DFT results

vanadium(III) chloride, free-standing 2D crystal, ε_biax = +2.4% in plane by DFT (LDA) -> net spin moment 0.50 Bohr magnetons per atom
Ca3Ru2 in P4132, no. 213 by SevenNet-l3i5 (machine-learned potential) (remark: without LO-TO splitting) -> highest phonon wavenumber at q = 0 (without LO–TO splitting) 245 cm⁻¹
copper barium tin selenide in Ama2, no. 40, (100) in-plane biaxial strain of -0.8% by DFT-PBE -> E_strained − E_unstrained 0.624 meV/atom
La2TaNbO8 in C2, no. 5, in the unit cell of Y2TaNbO8 by DFT-r2SCAN -> mean nearest-neighbor separation 1.952 Å, ⟨d⟩ from the La site to its 8 NNs 2.397 Å
Ruddlesden-Popper Sr2HfO4 in I4/mmm, at 4 GPa by MACE-MPA-0 (machine-learned potential) -> volume per atom 15.1 A^3/atom
VReS4 in P-6m2, no. 187, in the unit cell of WReS4 by PBE+D3(BJ) -> DOS near E_F (about ±0.2 eV) 0.887 states/eV per atom, spin polarization P close to the Fermi level 3.56 %, largest local spin magnetic moment μ_spin 0.282 μB
In2AgCuCl8 in P-4 by SevenNet-l3i5 (machine-learned potential) (remark: doubtful: it relaxed to a cell whose proportions differ from the given one's by over 8%) -> volume per atom 32.4 A^3/atom
InSc2AlO6 in R3, no. 146 by LAK -> computed band gap 4.72 eV
AlSbP2Br2 in P2/m, at 3 GPa by LAK -> DOS near E_F (about ±0.2 eV) 0.192 states/eV per atom
Sn2GeSi in Pmm2, no. 25, uniaxially strained by +1% along [001] by DFT-PBE (remark: doubtful) -> DOS near E_F (about ±0.2 eV) 0.083 states/eV per atom
rutile hafnia, (001) in-plane biaxial strain of +3% by GW (G₀W₀@PBE) -> computed band gap 5.28 eV; vs experiment: unstrained HfO2 (monoclinic, P21/c): band gap 5.8 eV
bismuth tantalate in I41/amd, no. 141, uniaxially strained by -2% along [001] by DFT-PBEsol -> mean transverse normal strain 0.659 %
TaNb5CN5 in P3m1 by PET-OMAD-S (machine-learned potential) -> volume per atom 10.6 A^3/atom
Pb2GaSbO6 in P4/mmm, no. 123, (100) in-plane biaxial strain of -2% by DFT-PBEsol -> volume per atom 12.2 A^3/atom
Sr2TiSnO6 in I4/m, no. 87 by DFT-PBEsol -> electron effective mass m* 0.62 mₑ
W2MoO9 in Cmmm, no. 65, uniaxially strained by +1% along [010] by DFT-PBEsol (remark: doubtful: the gap is so narrow that the bands may be inverted) -> reciprocal of the direction-averaged inverse hole effective mass 1.856 mₑ
Mg2HgSn2S5 in I4/mmm by DFT-PBE -> volume per atom 21.7 A^3/atom
TiTaC in R3m by WC -> computed band gap 0.00 eV
BaVO2S in Pmm2, no. 25, alternating spin-up and spin-down (001) planes by r²SCAN+rVV10 -> net spin moment 0.00 Bohr magnetons per atom
tungsten sulfoselenide in P-6m2, no. 187, uniaxially strained by -0.75% along [11-20] by PBE+D3(BJ) -> computed E_g^dir 1.571 eV; vs experiment: WSeS (alloy, P63/mmc): optical gap 1.77 eV (1 layer, micro-photoluminescence peak)
Hf2Se3S, free-standing 2D crystal, +1.6% uniaxial strain along the shortest lattice vector by DFT-PBEsol -> electron effective mass m* 0.31 mₑ
Al2PAs in R3m, no. 160, under uniaxial strain of -1.5% in the [1-100] direction, other dimensions fixed by DFT-PBEsol -> static dielectric constant 10.9
HScO2 in Pa-3, on the lattice of HInO2 by DFT-PBE -> reciprocal of the direction-averaged inverse hole effective mass 1.003 mₑ
wurtzite InN in P63mc by DFT-HSE06 -> computed E_g^dir 0.383 eV; vs experiment: band gap 0.7 eV (wurtzite, 298 K, approximate)
CdZnS2 in P-4m2, no. 115, biaxially strained by +1% in the (110) plane, cell otherwise fixed by DFT-PBE (remark: doubtful) -> static dielectric constant 10.3
CrSe2 in P-3m1, +3% uniaxial strain along [11-20] by rVV10 -> volume per atom 21.1 A^3/atom
rocksalt lithium hydride by DFT-r2SCAN -> VRH Poisson's ratio 0.069, polycrystalline longitudinal elastic wave velocity v_l 11.09 km s⁻¹, transverse sound velocity v_t of the polycrystalline aggregate 7.545 km s⁻¹, elastic Debye temperature θ_D 1228 K; vs experiment: Poisson's ratio 0.086 (polycrystal, 298 K, 6Li isotope, ultrasound), longitudinal speed of sound 10.05 km/s (polycrystal, 298 K, 7Li isotope, ultrasound), transverse speed of sound 6.7 km/s (polycrystal, 298 K, 7Li isotope, shock waves), Debye temperature 1083 K (300 K, from elastic constants, from ultrasonic elastic constants)
half-Heusler zirconium nickel tin in F-43m, no. 216, (001) in-plane biaxial strain of -2% by DFT (LDA) -> E_strained − E_unstrained 14.79 meV/atom, half-trace of the in-plane stress tensor (compression negative) -6.775 GPa
Ti3NiSi4 in Pm, no. 6, (001) in-plane biaxial strain of +2% by PET-MAD-S 1.6 (machine-learned potential) -> volume per atom 14.2 A^3/atom
La2FeAlO6 in P4/mmm by DFT (LDA) -> formation energy -3.23 eV atom⁻¹
Zr2Te3 in R-3, no. 148, uniaxially strained by +1% along [0001] by DFT-PBE -> DOS near E_F (about ±0.2 eV) 0.472 states/eV per atom
LaPd2P2 in I4/mmm, +3.6% biaxial strain in the (001) plane, other dimensions held by rev-vdW-DF2 -> DOS near E_F (about ±0.2 eV) 0.312 states/eV per atom